Simulation summary

[r²SCAN] LaRhB (space group Cmmm, no. 65): atomic volume = 17.8 Å^3/atom
[r²SCAN] YScB2O6 (space group P-1): atomic volume = 10.2 Å^3/atom
[r²SCAN] BaFe2S4 (space group I422): atomic volume = 24.8 Å^3/atom
[r²SCAN+rVV10] Cu2Ni3S4 (space group P21/c, no. 14), spin-restricted: atomic volume = 14.4 Å^3/atom
[r²SCAN+rVV10] cubic ZrO2 (space group Fm-3m): atomic volume = 10.9 Å^3/atom [expt.: volume 11.34 Å³/atom (diffraction)]
[PBEsol] TiMoC2 (space group P63/mmc): atomic volume = 9.9 Å^3/atom
[HSE06] CdSiN2 (space group Pna21): atomic volume = 11.8 Å^3/atom
[r²SCAN] Zn4Ge4SbAs7 (space group F-43m, no. 216): atomic volume = 23.6 Å^3/atom
[r²SCAN] TiNb2Al (space group P42/mmc, no. 131): atomic volume = 17.2 Å^3/atom
[r²SCAN] SrCoSb2S5 (space group P212121, no. 19): atomic volume = 23.1 Å^3/atom
[r²SCAN+rVV10] IrTeF7 (space group P-1, no. 2): atomic volume = 15.1 Å^3/atom
[r²SCAN+rVV10] Na4AlNH4 (space group P3m1, no. 156): atomic volume = 12.3 Å^3/atom
[r²SCAN+U] NiAs2O6 (space group P42/mnm, no. 136): atomic volume = 9.4 Å^3/atom
[r²SCAN] InGaTiO5 (space group Pnma, no. 62): atomic volume = 11.1 Å^3/atom
[r²SCAN+rVV10] LiGa2SbSe2 (space group I-4m2, no. 119): atomic volume = 24.8 Å^3/atom
[r²SCAN] Cu2Mg3ZnO6 (space group C2/m, no. 12): atomic volume = 9.6 Å^3/atom
[r²SCAN] SrMo2O4 (space group P21/m, no. 11): atomic volume = 14.3 Å^3/atom
[r²SCAN+rVV10] CrBi3As (space group Cc, no. 9): atomic volume = 28.9 Å^3/atom
[r²SCAN+U] Li3MnAl2NbO7 (space group Pca21): atomic volume = 9.0 Å^3/atom
[r²SCAN] Ti2Ga2N (space group P63/mmc, no. 194): atomic volume = 14.1 Å^3/atom
[HSE06] MgCo2O3 (space group Cmmm, no. 65): atomic volume = 9.5 Å^3/atom
[r²SCAN] Au4MoO4 (space group Pca21, no. 29): atomic volume = 14.8 Å^3/atom
[r²SCAN] InTiWN2 (space group P3m1): atomic volume = 12.7 Å^3/atom
[r²SCAN+U] Fe2TiO5 (space group Cc, no. 9): atomic volume = 10.5 Å^3/atom [expt.: Fe2TiO5 (C2/c): volume 10.43 Å³/atom (diffraction)]
[r²SCAN] LaHfFe2 (space group I4/mmm): atomic volume = 20.8 Å^3/atom
[r²SCAN] HfMnZn2 (space group Fm-3m, no. 225): atomic volume = 15.8 Å^3/atom
[PBEsol] Co3Ni4B3 (space group P63mc): atomic volume = 8.8 Å^3/atom
[r²SCAN+rVV10] Cu3AgPO2 (space group P3m1, no. 156): atomic volume = 12.3 Å^3/atom
[r²SCAN] Ni2Pd11Sn3 (space group P4/mmm, no. 123): atomic volume = 15.3 Å^3/atom
[r²SCAN] GaSi2 (space group C2/c, no. 15): atomic volume = 20.1 Å^3/atom
[r²SCAN] TiV4CrGa2 (space group R3m, no. 160): atomic volume = 14.4 Å^3/atom
[r²SCAN+U] Fe3Rh7O15 (space group P63/mcm, no. 193): atomic volume = 11.1 Å^3/atom